Calculated properties

HfLaNO2 (Pmma, No. 51), at 6 GPa by DFT-PBEsol → mean atomic volume 13.4 Å3/atom
HNa (Fm-3m, No. 225) by DFT-PBEsol (remark: without LO-TO splitting) → top zone-centre optical mode 520 1/cm; vs measured: highest zone-centre phonon 500.3 cm⁻¹ (powder, zone-centre TO phonon)
BiMg2 (P6/mmm, No. 191) by DFT-PBE (remark: doubtful) → electronic DOS in a window of about ±0.2 eV centered on the Fermi energy 0.543 states/eV per atom
ordered Sn0.75Si0.25O2 (R-3, No. 148), +1.6% biaxial strain in the (0001) plane by HSE06@PBE → calculated band-gap energy 2.67 eV
trigonal Te (P3121), -2% biaxial strain in the (0001) plane by DFT-PBEsol → strain energy per atom 4.263 meV per atom, average in-plane normal stress (+ tensile, − compressive) -0.974 GPa
NaTe2Yb (R-3m, No. 166) by DFT-PBEsol → εs 15.5
ordered Sn1.5Si0.5Pb (Cm, No. 8) by PET-OMat-S (machine-learned potential) → enthalpy of formation 0.19 eV/atom
NbO6RuSr2 (P4/mmm, No. 123) by PW91 (remark: doubtful: it includes the strain energy of another functional's geometry) → enthalpy of formation -2.53 eV/atom
ordered GaAs0.75Sb0.25 (Amm2, No. 38) by WC (remark: without LO-TO splitting) → top zone-centre optical mode 259 1/cm
FH2La (P6/mmm, No. 191), +1.6% uniaxial strain along [11-20] by DFT-PBEsol → wavenumber of the lowest-lying optical phonon at the Brillouin zone centre (negative if imaginary) 47.10 1/cm
ThZr2O6 (C2/m), on the lattice of ThTi2O6 by DFT-PBEsol → εs 14.8
Al3Cu2Pt (P4/mmm, No. 123) by DFT-PBEsol → out-of-plane (c-axis) ρλ product 20.20 10⁻¹⁶ Ω m²
pyrochlore La2O7Ti2, +1% uniaxial strain along [110] by DFT-r2SCAN → mean atomic volume 12.9 Å3/atom; vs measured: unstrained La2O7Ti2 (P21): volume 12.65 Å³/atom (diffraction)
ZrNiGe2Si2 (C2) by DFT (LDA) → electronic DOS in a window of about ±0.2 eV centered on the Fermi energy 0.505 states/eV per atom
C4GeSi4Sn (P3m1, No. 156) by DFT-r2SCAN → electronic DOS in a window of about ±0.2 eV centered on the Fermi energy 0.128 states/eV per atom
Al3Ga5N8 (Pmm2) by optB88-vdW → mh* (harmonic average over directions) 0.439 m_0